DFT results

Ga4SnC4 [P63mc, no. 186] by r²SCAN => B_0 146 GPa
Sr3Al2O6 (tristrontium aluminate) [R-3m, no. 166] by r2SCAN+rVV10 => B_0 107 GPa
Na2MnO3 [C2/m, no. 12] by r2SCAN+rVV10 => B_0 120 GPa
Pr2Pd2Ag [P4/mbm, no. 127] by r²SCAN => B_0 78 GPa
Hf3ZrO [C2/m, no. 12] by r²SCAN => B_0 140 GPa
La10Si8O3 [P6/mmm, no. 191] by r²SCAN => B_0 84 GPa
Sc2Rh3Ga [P-3m1, no. 164] by r²SCAN => B_0 169 GPa
Ag3Hg2Ga3Te8 [P-4] by r2SCAN+rVV10 => B_0 48 GPa
Fe5Co6Ge [Immm, no. 71] by r²SCAN => B_0 197 GPa
Re [Fm-3m] by r²SCAN => B_0 388 GPa [experimental value: Re (P63/mmc): bulk modulus 372 GPa (298 K, isothermal)]
USc2Ni9 [R-3m, no. 166] by r²SCAN => B_0 165 GPa
Sr24Hf6O35Se [P1, no. 1] by r²SCAN => B_0 90 GPa
Mn7Fe [Im-3m, no. 229] by r²SCAN => B_0 92 GPa
NaNi5As3 [Cmcm] by r²SCAN => B_0 121 GPa
W3Re [Fm-3m, no. 225] by r²SCAN => B_0 338 GPa
LiCuIn2Se4 [I-4, no. 82] by r2SCAN+rVV10 => B_0 49 GPa
ScZr2Ni2 [C2/m, no. 12] by r²SCAN => B_0 110 GPa
Ba24CoSn7O40 [I-4, no. 82] by r²SCAN => B_0 46 GPa
ReOs [P-6m2, no. 187] by r²SCAN => B_0 414 GPa
Hf9Mo4S [P63/mmc] by r²SCAN => B_0 140 GPa
InSbSe [Pnma, no. 62] by r²SCAN => B_0 24 GPa
Sc2FeAl4Si2 [I4/mmm] by r²SCAN => B_0 103 GPa
pyrochlore neodymium tin oxide by r²SCAN => B_0 181 GPa [experimental value: bulk modulus 199.2 GPa (powder, ultrasonic resonance)]
Bi2Se [P-3m1, no. 164] by r2SCAN+D4 => B_0 34 GPa